Simulation summary

| Compound | Symmetry | Case | Theory | Remark | Result | observed |
|---|---|---|---|---|---|---|
| NiYNS | R-3m, rhombohedral | - | HSE06+D3(BJ) | - | density of states within about 0.2 eV of the Fermi level 0.232 states/eV per atom | - |
| KRbRuS2Cl4 | I-4m2 | - | r2SCAN+D3(BJ) | - | lowest optical phonon at the zone centre (negative if imaginary) -117.4 cm⁻¹ | - |
| Al3Ir2Mn | P4/mmm, tetragonal | - | r2SCAN meta-GGA | - | density of states within about 0.2 eV of the Fermi level 0.290 states/eV per atom; spin polarisation near the Fermi level -18.91 %; largest spin moment on one atom 3.025 μB | - |
| ordered Sc0.5Al0.5N | R3m, rhombohedral | +3% [0001] uniaxial strain, lateral dimensions fixed | HSE06 hybrid DFT | - | calculated smallest direct gap 4.433 eV | - |
| In2LuKBr6 | R3, rhombohedral | - | DFT-LDA | doubtful: it includes the strain energy of another functional's geometry | energy of formation -1.5 eV/atom | - |
| CuLa2 | R-3m, rhombohedral | - | r2SCAN meta-GGA | - | density 6.459 g/cm³; mean distance to the nearest neighbour 2.981 Å; lattice constant a 4.523 Å; lattice constant c 14.86 Å; mean distance from the Cu site to its 6 nearest neighbours 2.981 Å | - |
| SnCdLi2Br6 | R3, rhombohedral | under biaxial strain of +0.75% in the (10-10) plane | HSE06 hybrid DFT | - | calculated smallest direct gap 3.474 eV; energy relative to the unstrained cell 0.359 meV/atom; mean in-plane stress, positive in tension 0.271 GPa | - |
| BiGa2SbO8 | Cmmm, orthorhombic | - | r2SCAN+D4 | - | energy of formation -1.6 eV/atom | - |
| Ca3Sn2PbTe6 | C2/m | - | DFT-LDA | - | energy of formation -1.0 eV/atom | - |
| CsRb7Te4 | Pm | - | SCAN+rVV10 | doubtful | hole mass (harmonic mean over directions) 1.650 m_e | - |
| InCuSn2 | P4/mmm, tetragonal | - | r2SCAN meta-GGA | - | volume 23 Å³/atom | - |
| Fe2P-type Pd2Ge | - | under +5.4% shear between [0001] and [11-20] | HSE06 hybrid DFT | - | density of states within about 0.2 eV of the Fermi level 0.189 states/eV per atom; energy relative to the unstrained cell 12.30 meV/atom; shear stress 4.861 GPa | - |
| CaMg3 | Fm-3m, cubic | - | r2SCAN meta-GGA | doubtful: the k-mesh, or the interpolation on it, may be too coarse | density of states within about 0.2 eV of the Fermi level 0.526 states/eV per atom; mean Fermi velocity 6.744 10⁵ m/s | - |
| Co2MgP2 | I4/mmm, tetragonal | - | SevenNet-l3i5 (machine-learned potential) | - | volume 13 Å³/atom | - |
| RuW5N6 | P-6m2, hexagonal | - | MACE-MPA-0 (machine-learned potential) | - | energy of formation -0.1 eV/atom | - |
| 1T-Sc2CCl2 | - | - | HSE06+D3(BJ) | without LO-TO splitting | top optical phonon 631 cm-1 | - |
| D022 VPt3 | I4/mmm | +2% biaxial strain in the (100) plane | DFT-LDA | - | net moment 0.1 μB/atom | unstrained VPt3 (I4/mmm): saturation moment per atom 0.025 μB (4.2 K, high-field magnetization to 150 kOe) |
| Ta2PtPd | Cmmm | +1.5% biaxial strain in the (001) plane, other dimensions held | HSEsol | without LO-TO splitting | top optical phonon 197 cm-1 | - |
| Tl2Li2STe3 | C2, monoclinic | under biaxial strain of +0.5% in the (001) plane | MACE-MPA-0 (machine-learned potential) | without LO-TO splitting | top optical phonon 340 cm-1 | - |
| Pt2FeNb | P4/mmm, tetragonal | - | MS-B86bl | - | net moment 0.3 μB/atom | - |
| aluminum orthovanadate | Cmcm, orthorhombic | - | HSE06+BSE | - | binding energy of the lowest direct exciton 1.284 eV; energy of the lowest bright exciton 3.414 eV; refractive index at 589 nm with excitons 2.107 | - |
| Pd3ZrSc2 | P4/mmm, tetragonal | - | vdW-DF-C09 | - | density of states within about 0.2 eV of the Fermi level 0.874 states/eV per atom | - |
| CrRbF6 | R-3, rhombohedral | under biaxial strain of -1.2% in the (0001) plane | HSE06 hybrid DFT | - | lowest optical phonon at the zone centre (negative if imaginary) -207.1 cm⁻¹ | - |
| GaAl2YN4 | Pmm2, orthorhombic | - | HSE06 hybrid DFT | without LO-TO splitting | top optical phonon 731 cm-1 | - |